Simulation summary

| compound | symmetry | case | theory | remark | result | observed |
|---|---|---|---|---|---|---|
| Ti5Ni3 | Im-3m | - | mBEEF | - | E_f -0.22 eV atom⁻¹ | - |
| Hg6S2SeTe3 | P3m1 | - | Stillinger-Weber (force field) | - | Voigt–Reuss–Hill shear modulus 16.22 GPa; Young's modulus (Voigt–Reuss–Hill average) 43.86 GPa; elastic modulus C11 70.81 GPa; elastic modulus C12 38.36 GPa; elastic modulus C13 36.75 GPa; elastic modulus C33 79.07 GPa | - |
| In5AlP3Sb3 | P3m1 | - | SevenNet-0 (machine-learned potential) | - | bulk modulus K 42 GPa | - |
| SnPbCd2Br4I4 | P-1 | +2.25% biaxial strain in the (100) plane, other dimensions held | r2SCAN+rVV10 | - | average nearest-neighbor distance 2.922 Å; shortest Sn nearest-neighbour distance 3.008 Å; maximum distance from Sn to its first-shell neighbors 3.203 Å | - |
| Cd2BiSbO6 | R-3 | - | DFT-LDA | - | orientationally averaged effective hole mass (harmonic average) 1.342 m_0 | - |
| C2H6Cl5TaTe | Cmc21 | at 4 GPa | rVV10 | - | orientationally averaged effective hole mass (harmonic average) 1.187 m_0 | - |
| Pb2ZrSnO6 | Pmm2 | - | HSE06 hybrid DFT | - | unit-cell parameter a 4.126 Å; b lattice parameter 5.805 Å; c 5.903 Å; calculated density 8.459 g/cm^3; average nearest-neighbor distance 2.098 Å; shortest Sn nearest-neighbour distance 2.010 Å | - |
| AlInTe3 | R3m | - | DFT-LDA | - | electron band mass 0.25 m_0 | - |
| MgCdCu3Al | P63mc | - | r2SCAN meta-GGA | - | E_f -0.18 eV atom⁻¹ | - |
| V6Cr2Mo3In | Immm | at 9 GPa | r2SCAN meta-GGA | - | maximum distance from Mo to its first-shell neighbors 3.017 Å; ΔV/V -3.845 % | - |
| NbTe | P63/mmc | - | r2SCAN meta-GGA | - | density of states N(E) averaged over approximately EF ± 0.2 eV 0.435 states/eV per atom; avg. Fermi velocity vF 4.176 10⁵ m/s | - |
| Li3AsSe4 | P-43m | - | DFT (PBEsol) | - | bulk modulus K 27 GPa | - |
| C5H6IN3O2 | P212121 | at 0.5 GPa | r2SCAN+D3(BJ) | - | mean atomic volume 11.6 Å³/atom | C5H6IN3O2 (P212121) at ambient pressure: volume = 12.28 Å³/atom (173 K, diffraction) |
| Ag3PS4 | Pmn21 | -2.4% uniaxial strain along [010] | Hartree-Fock | - | theoretical lowest direct bandgap 9.208 eV | unstrained Ag3PS4 (Pmn21): band gap = 2.43 eV (powder, diffuse reflectance) |
| NiRu7 | P-6m2 | - | DFT (PBEsol) | - | mean atomic volume 13.0 Å³/atom | - |
| KCO2H | Cmcm | +1% biaxial strain in the (100) plane | r2SCANh | - | theoretical electronic band gap 5.77 eV | - |
| SnP2O6F2 | P-3 | - | rev-vdW-DF2 | - | electron band mass 0.76 m_0 | - |
| Ta7Mo | P4/mmm | -1% biaxial strain in the (001) plane | DFT (PBEsol) | - | density of states N(E) averaged over approximately EF ± 0.2 eV 1.177 states/eV per atom; ⟨σ∥⟩ (tension positive) -3.005 GPa | - |
| InAl4As4Sb | I-4m2 | on the lattice of GaAl4As4Sb | r2SCAN meta-GGA | - | elastic modulus C13 64.34 GPa; elastic modulus C33 113.1 GPa; elastic modulus C44 50.19 GPa; Poisson's ratio (Voigt–Reuss–Hill average) 0.296; polycrystalline longitudinal sound velocity 5.468 km/s; polycrystalline shear wave velocity 2.946 km/s | - |
| Ba2BiPO2Te3 | Cm | - | r2SCAN meta-GGA | doubtful | electron band mass 0.78 m_0 | - |
| alpha-Ta2C | - | - | r2SCAN meta-GGA | - | mean atomic volume 13.8 Å³/atom | volume = 13.77 Å³/atom (293 K, diffraction) |
| Fe3Pb | P4mm | - | r2SCAN meta-GGA | not the ground state | calculated density 10.29 g/cm^3; average nearest-neighbor distance 2.678 Å; unit-cell parameter a 3.848 Å; c 4.085 Å; mean bond length between the Fe site and its 12 nearest neighbours 2.780 Å | - |
| Fe3Co3Pt2 | Fmmm | -1.5% biaxial strain in the (010) plane | EAM (force field) | - | energy difference ΔE with respect to the unstrained lattice 1.734 meV atom⁻¹; ⟨σ∥⟩ (tension positive) -1.720 GPa | - |
| Cs2MgSi | Cmcm | - | MACE-MPA-0 (machine-learned potential) | - | bulk modulus K 14 GPa | - |
| SrAg2Si2 | I4/mmm | +1% biaxial strain in the (001) plane | r2SCAN meta-GGA | - | density of states N(E) averaged over approximately EF ± 0.2 eV 0.299 states/eV per atom; energy difference ΔE with respect to the unstrained lattice 1.385 meV atom⁻¹; ⟨σ∥⟩ (tension positive) 1.147 GPa | - |
| Li3N | P6/mmm | -2% biaxial strain in the (0001) plane | HSE06 hybrid DFT | - | theoretical lowest direct bandgap 2.267 eV | - |
| WTi2Al3 | Amm2 | - | r2SCAN meta-GGA | - | maximum distance from W to its first-shell neighbors 2.895 Å | - |
| TiMo3S2Se4Te2 | P3m1 | - | DFT-LDA | - | density of states N(E) averaged over approximately EF ± 0.4 eV 0.335 states/eV per atom; highest spin moment of any atom 0.000 μB | - |
| Ruddlesden-Popper Sr2TiO4 | I4/mmm | +1% biaxial strain in the (001) plane | DFT (PBEsol) | - | static k value 111.6 | unstrained Sr2TiO4 (Ruddlesden-Popper n=1, I4/mmm): static permittivity = 37.4 (ceramic, 300 K, dielectric measurement) |
| Y3Ir | Cmcm | at 6 GPa | SG4 | - | mean atomic volume 23.9 Å³/atom | - |
| Zr6GaAl | P-6m2 | - | r2SCAN meta-GGA | - | mean atomic volume 20.9 Å³/atom | - |
| LaFe4Al8 | I4/mmm | -2.25% biaxial strain in the (001) plane | PBEsol+SOC | - | density of states N(E) averaged over approximately EF ± 0.4 eV 0.634 states/eV per atom; highest spin moment of any atom 1.379 μB; maximum magnitude of the site-projected orbital moment 0.047 μB | - |